Measurements on IrTe2 (C2) find a volume of 23.77 Å³/atom (100 K, diffraction). IrTe2 (space group C2/m, monoclinic) was studied in PW91, where its V/N equals 25.0 Å3/atom. When NiFe (alloy, Fm-3m) is measured, the ordered moment is 2.6 μB (for Fe, neutron diffuse scattering). NiFe (space group Pm-3m, cubic) was studied in r2SCAN, where its density of states within about 0.2 eV of the Fermi energy equals 1.217 states/eV per atom, its electron spin polarization in an energy window around EF equals -76.78 % and its max. atomic spin moment ms equals 3.231 μ_B. TiPtS4 (space group P2/m, monoclinic) (on the lattice of ZrPtS4) was studied in HSE06, where its calculated band-gap energy equals 1.01 eV. Er2Co3Ga9 (space group Cmcm, orthorhombic) was studied in PBE, where its ΔHf equals -0.47 eV/atom. CoNiAu2Sn4 (space group C2/m, monoclinic) (-4.5% biaxial strain in the (001) plane, other dimensions held) was studied in PBEsol, where its density of states within about 0.2 eV of the Fermi energy equals 0.424 states/eV per atom, its strain energy per atom equals 73.86 meV/atom and its average in-plane stress (tensile positive) equals -15.57 GPa. Pt6InP (space group P4/mmm, tetragonal) was studied in PET-MAD-S 1.6 (machine-learned potential), where its wavenumber of the lowest-lying optical phonon at the Brillouin zone centre (negative if imaginary) equals -211.6 cm⁻¹. When NaBeAs (P63/mmc) is measured, the density is 3.16 g/cm³ (Ni2In type, directly measured density) and a = 3.82, c = 8.948 Å (Ni2In type, X-ray diffraction). Within PBE, NaBeAs (space group P63/mmc) (started as P63mc) is found to have a calculated density of 3.093 g/cm3, an average nearest-neighbor distance of 2.529 Å, a cell parameter a of 3.835 Å, a lattice constant c of 9.016 Å and a closest interatomic contact involving beryllium of 2.214 Å. Within SevenNet-0 (machine-learned potential), ordered NbAs0.75P0.25 (space group P1, triclinic) (P1 order with 38% unlike pairs) is found to have a V/N of 17.6 Å3/atom.